DFT results

## chalcopyrite CdSnAs2
vdW-DF2 results
mean atomic volume: 32.3 A^3/atom

## TiRh in P4/mmm
optB86b-vdW results
mean atomic volume: 14.7 A^3/atom
expt.: volume = 14.60 Å³/atom (diffraction)

## Na3AlF6 in P21/c
HSE results
mean atomic volume: 11.9 A^3/atom
expt.: volume = 11.75 Å³/atom (diffraction)

## hexagonal CeNi2Al3 in P6/mmm
rVV10 results
mean atomic volume: 16.5 A^3/atom